DFT results

the rock-salt NaBr(110) surface (6.3 Å film) was studied in LDA, where its E_vac − E_CBM equals 2.6 eV. In the lab, NaBr (Fm-3m) shows an electron affinity of 0.4 eV (experimental parameter quoted from the review by Poole et al.). A 2D sheet of InTe (P-6m2) (3 layers) was studied in PBE+D3, where its E_vac − E_CBM equals 4.1 eV. the PbSn2S3(10-10) surface (P-3m1) (10.8 Å film) was studied in PBE, where its E_vac − E_CBM equals 4.2 eV. the rock-salt RbBr(110) surface (Fm-3m) (9.9 Å film) was studied in PBE0@PBE, where its E_vac − E_CBM equals 1.1 eV. the β-Sn3N4(0001) surface (P63/m) (6.9 Å film) was studied in PBE, where its E_vac − E_CBM equals 5.5 eV. Within WC, the diamond cubic Si(111) surface (15.7 Å film, hydrogen-capped) is found to have an E_vac − E_CBM of 3.9 eV. Within revPBE, a 2D sheet of α-GeSe (3 layers) is found to have an E_vac − E_CBM of 3.5 eV. Experiment gives GeSe (Pnma) an electron affinity of 4.27 eV (ionisation energy less the band gap). the AlGaInAs3(010) surface (Imm2) (6.2 Å film) was studied in r2SCAN+D3(BJ), where its E_vac − E_CBM equals 4.7 eV.